How well do first-principles methods describe Rb2WCl6 (Fm-3m)?

### Lattice constant a
| source | value | notes |
|---|---|---|
| PBE | 10.2 Å | calculated |
| experiment | 10.02 Å | synchrotron powder X-ray diffraction |
| experiment | 10 Å | K2PtCl6 type, X-ray powder diffraction |

### Highest zone-center phonon (calculated without LO-TO splitting)
| source | value | notes |
|---|---|---|
| PBE | 335.9 cm⁻¹ | calculated |
| PET-OMat-S (machine-learned potential) | 328.9 cm⁻¹ | calculated |
| r2SCAN | 350.4 cm⁻¹ | calculated |
| experiment | 348 cm⁻¹ | powder, Raman |

### Formation energy
| source | value | notes |
|---|---|---|
| PBEsol | -1.475 eV/atom | calculated |
| PBE | -1.389 eV/atom | calculated |
| SevenNet-l3i5 (machine-learned potential) | -1.431 eV/atom | calculated |
| PW91 | -1.414 eV/atom | calculated |
| PET-OMat-S (machine-learned potential) | -1.571 eV/atom | calculated |
| experiment | -1429 kJ/mol, or -1.646 eV/atom | formation enthalpy, single crystal, 298 K |
| experiment | -1430 kJ/mol, or -1.647 eV/atom | formation enthalpy, 298 K, combustion calorimetry |

### Volume
| source | value | notes |
|---|---|---|
| r2SCAN | 27.38 Å³/atom | calculated |
| PET-OMat-S (machine-learned potential) | 30.1 Å³/atom | calculated |
| PBEsol | 26.49 Å³/atom | calculated |
| MACE-MPA-0 (machine-learned potential) | 30.39 Å³/atom | calculated |
| SevenNet-l3i5 (machine-learned potential) | 30.18 Å³/atom | calculated |
| rev-vdW-DF2 | 26.32 Å³/atom | calculated |
| PET-MAD-S 1.6 (machine-learned potential) | 27.02 Å³/atom | calculated |
| RPBE | 34.03 Å³/atom | calculated |
| PET-OMAD-S (machine-learned potential) | 26.51 Å³/atom | calculated |
| PBE | 29.48 Å³/atom | calculated |
| PW91 | 29.52 Å³/atom | calculated |
| rSCAN | 27.18 Å³/atom | calculated |
| experiment | 27.42 Å³/atom | 293 K, diffraction |